First-principles data

TlSmTe2(0001) (R-3m), atoms: as cut by r²SCAN+rVV10 (remark: 4f levels left out) => ionization potential (semilocal DFT) 2.73 eV, electron affinity χ from a semilocal functional 2.04 eV
Bi2O2(SO4) (C2/c), (110) surface plane, atoms: as cut by r²SCAN+rVV10 => ionization potential (semilocal DFT) 5.17 eV, electron affinity χ from a semilocal functional 1.86 eV
HoScO3 (Pnma), (010) surface by r²SCAN+rVV10 (remark: 4f levels left out) => ionization potential (semilocal DFT) 4.14 eV, electron affinity χ from a semilocal functional -0.99 eV
Cu2BeSnS4 (I-42m), (100) surface by DFT-r2SCAN => ionization potential (semilocal DFT) 4.99 eV, electron affinity χ from a semilocal functional 4.54 eV
MgMo2O4(110) (Fd-3m), against: GaAs by r²SCAN+U+rVV10 (remark: from the mean of two faces 0.9 eV apart; about 0.6 eV more on a face of like energy) => ionization potential (semilocal DFT) 4.67 eV, electron affinity χ from a semilocal functional 1.51 eV, Ev(GaAs) − Ev at the semilocal DFT level -0.46 eV, lower of the electron and hole injection barriers from GaAs in non-hybrid DFT -0.46 eV
BeInAlTe4(100) (I-4), against: ZnTe by r²SCAN+rVV10 => ionization potential (semilocal DFT) 5.98 eV, electron affinity χ from a semilocal functional 4.63 eV
SrZn4O5(11-20) (P3m1), atoms: as cut by r²SCAN+rVV10 => ionization potential (semilocal DFT) 4.50 eV, electron affinity χ from a semilocal functional 4.05 eV
ordered Mg0.25Hg0.25Zn0.5Se(001) (I-4) by r²SCAN+rVV10 => ionization potential (semilocal DFT) 5.79 eV, electron affinity χ from a semilocal functional 4.33 eV
Pd4Te3Br4(011) (P-1) by r²SCAN+rVV10 => ionization potential (semilocal DFT) 6.06 eV, electron affinity χ from a semilocal functional 5.32 eV
cadmium(II) telluride(110) by r²SCAN+rVV10 => ionization potential (semilocal DFT) 5.50 eV, electron affinity χ from a semilocal functional 4.33 eV [measured: ionisation energy = 5.78 eV ((110) face); CdTe (zinc blende, F-43m): electron affinity = 4.3 eV]
ordered ZnSe0.8S0.2(120) (I-4), against: water by r²SCAN+rVV10 => ionization potential (semilocal DFT) 6.02 eV, electron affinity χ from a semilocal functional 4.00 eV
CuInGeS4(001) (I-4) by r²SCAN+rVV10 => ionization potential (semilocal DFT) 5.50 eV, electron affinity χ from a semilocal functional 4.35 eV
Sr2CuTeO6 (I4/m), (110) surface, against: InP by r²SCAN+rVV10 (remark: about 1.0 eV more on a face of like energy) => ionization potential (semilocal DFT) 3.84 eV, electron affinity χ from a semilocal functional 3.05 eV
ZnAlON(110) (Pmn2_1) by r²SCAN+rVV10 => ionization potential (semilocal DFT) 6.17 eV, electron affinity χ from a semilocal functional 3.49 eV
SrAu2GeSe4 (C2221), (011) surface by r²SCAN+rVV10 => ionization potential (semilocal DFT) 5.19 eV, electron affinity χ from a semilocal functional 4.52 eV
Rb2Ca2Si2O7 (P-31m), (10-10) surface by r²SCAN+rVV10 => ionization potential (semilocal DFT) 3.86 eV, electron affinity χ from a semilocal functional -1.97 eV